| crystal | space group | method | average volume per atom [Å3/atom] | measured |
|---|---|---|---|---|
| NiAl2 | Fm-3m | r²SCAN | 15 | - |
| Tm6RuZn5 | Cmmm | r²SCAN | 21 | - |
| Sb4Te3 | R-3m | optB86b-vdW | 32 | volume 31.50 Å³/atom (293 K, diffraction) |
| ordered ZnTe0.2Se0.8 | I-4m2, tetragonal | r²SCAN | 24 | - |
| SnSiTe3 | P21/c | r²SCAN | 37 | - |
| skutterudite RhP3 | - | r²SCAN | 16 | - |
| Lu2ZrO5 | Cmcm | r²SCAN | 15 | - |
| BaC4O4 | I4/mcm, tetragonal | r²SCAN+rVV10 | 14 | volume 13.94 Å³/atom (diffraction) |
| Ag6VF12 | R-3 | r²SCAN | 15 | - |
| Hf3ZrN4 | P63/mmc | r²SCAN | 12 | - |
| GdPb | P4/mmm, tetragonal | r²SCAN | 28 | - |
| GaSiP | Imm2 | r²SCAN+rVV10 | 20 | - |
| 2H-MoSe2 | - | r²SCAN+rVV10 | 21 | - |
| calcite-type AlBO3 | - | r²SCAN+rVV10 | 8 | volume 7.91 Å³/atom (diffraction) |
| Fe4CoGe | P4/mmm, tetragonal | r²SCAN | 12 | - |
| SrZnOSe | P63mc, hexagonal | r²SCAN+rVV10 | 20 | - |
| La7Rh5 | Cm, monoclinic | r²SCAN | 27 | - |
| ordered TbSe0.5S0.5 | I41/amd, tetragonal | r²SCAN | 23 | - |
| CaSeO3 | Pnma, orthorhombic | r²SCAN | 14 | - |
| Mg2PdSn | F-43m, cubic | r²SCAN | 19 | - |
| LaPd2Al2 | P4/nmm, tetragonal | r²SCAN | 20 | - |
| chalcopyrite LiInSe2 | - | HSE | 26 | - |
| Mg3HgO4 | Cm | r²SCAN | 13 | - |
| InTa3N4 | Pm-3m | r²SCAN | 11 | - |